Simulation summary

| Formula | Symmetry | Case | expt. | Theory | Volume [A^3/atom] |
|---|---|---|---|---|---|
| ScGaN2 | R-3m | +2% axial strain in the [0001] direction | - | TM | 11 |
| HfTa3P2 | I4mm | - | - | PET-OMAD-S (machine-learned potential) | 16 |
| ZrAgGa | F-43m | - | - | PET-OMat-S (machine-learned potential) | 21 |
| TaRu3In2 | P4/mmm | - | - | r2SCAN+SOC | 16 |
| VIrGa | P-62m | - | - | MACE-MPA-0 (machine-learned potential) | 14 |
| SrRu2GeAs | I4mm | biaxial ε_∥ = +3%, (001) plane | - | PBEsol | 19 |
| SrMg6Al2 | P4/mmm | - | - | PET-OMat-S (machine-learned potential) | 25 |
| Cs2SeI4 | I4/mmm | biaxial ε_∥ = -2.4%, (001) plane | - | r²SCAN | 51 |
| Cu2Zn3 | R-3m | - | - | MS-B86bl | 13 |
| Y2AsO2 | I4/mmm | - | - | WC | 18 |
| YAgAuIn | I-4m2 | - | - | HISS | 21 |
| CdZnO2 | I41/amd | - | - | r²SCAN | 12 |
| Cs3RbCa4As2Sb2 | I4mm | - | - | r2SCAN+SOC | 40 |
| TiOsAl2 | F-43m | - | - | PBEsol | 14 |
| HgAl2SeTe3 | P1 | - | - | optPBE-vdW | 32 |
| Fr2NaTlF6 | Fm-3m | - | - | r2SCAN+D4+SOC | 19 |
| MgPt2Ni | C2/m | - | - | MACE-MPA-0 (machine-learned potential) | 14 |
| Na2TlInBr4 | P2/m | - | - | N12 | 31 |
| CMo2 | P-3m1 | -0.75% biaxial strain in the (10-10) plane | - | r²SCAN | 12 |
| Ga3In2As4Sb | Imm2 | - | - | HSE12s | 26 |
| Si6GeCSn4 | C2 | - | - | r²SCAN | 23 |
| Sc2ZnIn | Fm-3m | - | - | r2SCAN+SOC | 20 |
| K2RuO2Cl4 | I4/mmm | - | - | r²SCAN | 24 |
| Cu3Au-type Ni3Sn | - | - | volume 13.03 Å³/atom (diffraction) | vdW-DF-cx | 13 |